Calculated properties

We ran HSE06+D3 on monoclinic SiH₂Br₂ [C2/c] and found that its length of lattice vector a is 13.55 angstrom, its b lattice parameter is 4.771 angstrom, its c-axis length is 16.42 angstrom, its mass per unit volume is 2.534 g/cm³, its average distance from each atom to its closest neighbor is 1.766 angstrom and its conventional unit-cell parameter β is 110.4 deg.
We ran r²SCAN on monoclinic titanium molybdenum arsenide TiMo₃As₈ [Pm] and found that its computed band-gap energy is 0.00 eV.
We ran PET-OMat-S (machine-learned potential) on rhombohedral ordered Sc₂SiTe₀.₂₅Se₀.₇₅ [R3̄m] and found that its bulk modulus is 71 GPa.
We ran BEEF-vdW on tetragonal RhSi₄O₁₀ [P4/ncc] and found that its heat of formation is -2.25 eV per atom.
We ran r²SCAN on Ba2Cu2Cd2O5 [C2/m] and found that its bulk modulus is 86 GPa.
When monoclinic Ta-Nb-Mo compound TaNb₂Mo₈ [C2/m] is calculated with PBEsol, the average volume per atom is 15.9 Å3/atom.
When Al2VCr2N5 [R3m] is calculated with MACE-MPA-0 (machine-learned potential), the heat of formation is -0.87 eV per atom.
We ran PBEsol on orthorhombic Ti-Cu-Al compound Ti₅Cu₆Al [Immm] (-0.8% biaxial strain in the (010) plane) and found that its total magnetic moment per atom is 0.30 Bohr magnetons per atom.
We ran vdW-DF-cx on orthorhombic rhodium boride RhB₂ [Pmmn] and found that its density of states N(E) averaged over approximately EF ± 0.2 eV is 0.473 states/eV per atom.
When orthorhombic ordered TiCl₁.₅Br₁.₅ [Amm2] (+1.5% biaxial strain in the (010) plane) is calculated with r²SCAN+D3(BJ), the length of lattice vector a is 5.898 angstrom, the b lattice parameter is 11.00 angstrom, the c-axis length is 6.534 angstrom, the mass per unit volume is 3.460 g/cm³, the average distance from each atom to its closest neighbor is 2.462 angstrom and the shortest bond length from Br to its first coordination sphere is 2.516 angstrom.
We ran PET-OMat-S (machine-learned potential) on cubic niobium antimonide Nb₃Sb [Pm3̄n] (+2% uniaxial strain along [001], other dimensions held) and found that its strain energy is 4.947 meV per atom and its tension-positive uniaxial stress is 4.131 GPa.
We ran PET-OMat-S (machine-learned potential) on PbZn2STe2 [Imm2] and found that its average volume per atom is 31.4 Å3/atom.
When monoclinic Ga₆InP₄Sb₃ [Cm] (+1.5% uniaxial strain along [010]) is calculated with PBEsol, the E_onset (α = 10 μm⁻¹) is 1.614 eV, the spectral reflectance at 589 nm is 43.99 %, the refractive index at 589 nm is 4.537, the 589 nm extinction coefficient is 1.320, the refractive index at 193 nm is 0.876 and the 193 nm extinction coefficient is 2.462.
We ran EAM (force field) on trigonal Pt-Co-Pd compound Pt₃Co₅Pd₂ [P3m1] and found that its bulk modulus is 221 GPa.
When triclinic C₁₆H₂₂N₂O₄S [P1] (at 4 GPa) is calculated with HSE06+D3(BJ), the computed smallest direct gap is 1.862 eV and the hole effective mass (harmonic mean over directions) is 0.747 m_e.
We ran optPBE-vdW on monoclinic Sc-Ta compound ScTa₅ [Cm] (at 1 GPa) and found that its average volume per atom is 19.0 Å3/atom.
We ran HSE06+D3 on monoclinic C₂H₂Cl₄ [P2₁/c] (remark: doubtful) and found that its hole effective mass (harmonic mean over directions) is 4.160 m_e.
We ran vdW-DF-cx on rhombohedral Ag-Zn-Al compound Ag₂Zn₃Al₃ [R32] and found that its average volume per atom is 15.8 Å3/atom.
When β-InSe [P6₃/mmc] is calculated with HSE06+D3 (remark: without LO-TO splitting), the highest phonon wavenumber at q = 0 (without LO–TO splitting) is 230 cm⁻¹. Experiment gives InSe (P63/mmc) a highest zone-centre phonon of 227 cm⁻¹ (micro-Raman at room temperature).
When monoclinic Cd₆SSe₂Te₃ [Pm] is calculated with r²SCAN (remark: doubtful: it includes the strain energy of another functional's geometry), the heat of formation is -0.64 eV per atom.
We ran PBEsol on Ba2SnTe3 [C2/c] (at 1.5 GPa) and found that its computed smallest direct gap is 1.530 eV.
When MnFeCo4Ga2 [P4/mmm] is calculated with LDA, the orbital magnetic moment μL of the most magnetic species is 0.020 μB, the νH is 0.323, the longitudinal sound velocity vl (polycrystalline) is 6.293 km s⁻¹, the transverse acoustic velocity vT in polycrystalline form is 3.219 km s⁻¹ and the Debye temperature from elastic constants is 485.5 K.
When monoclinic HfGeSi₄N₈ [Pm] is calculated with MACE-MPA-0 (machine-learned potential), the lowest Γ-point phonon frequency excluding acoustic modes (imaginary reported as negative) is 72.20 cm⁻¹.
We ran HSE12s on Rh4CoSi2 [R-3m] (spins up-up-down) and found that its total magnetic moment per atom is 0.14 Bohr magnetons per atom.
When hexagonal cesium zinc phosphide CsZnP [P6̄m2] is calculated with PET-OMAD-S (machine-learned potential), the average volume per atom is 27.3 Å3/atom.
When monoclinic rhodium tin telluride RhSnTe [P2₁/c] (+3% biaxial strain in the (010) plane) is calculated with HSE06, the maximum first-shell Te–neighbour separation r_max is 2.983 angstrom and the (010) out-of-plane strain is -1.508 %.
When tetragonal BiNiNO [P4/nmm] (at 3 GPa) is calculated with r²SCAN, the volume change is -2.572 %.
When Ir4As4TeS3 [R3] is calculated with PBEsol, the heat of formation is -0.54 eV per atom.
When CoPd3In2 [Cm] (on the lattice of CoCu3In2) is calculated with HSEsol, the density of states N(E) averaged over approximately EF ± 0.4 eV is 0.284 states/eV per atom, the electron spin polarization in an energy window around EF is -3.44 % and the largest single-site spin moment (m_max) is 1.901 μB.
We ran HSE06 on cubic potassium vanadium nitride KVN₂ [Fd3̄m] and found that its computed band-gap energy is 1.32 eV.
We ran PET-OMat-S (machine-learned potential) on triclinic Sn₂GeTeSe₃ [P1] (P1 order with 42% unlike pairs) and found that its heat of formation is -0.26 eV per atom.
We ran MS2 on hexagonal GeI₂ [P6₃mc] and found that its computed band-gap energy is 2.17 eV. As measured, GeI2 (P-3m1) has a band gap of 2.59 eV (optical measurement).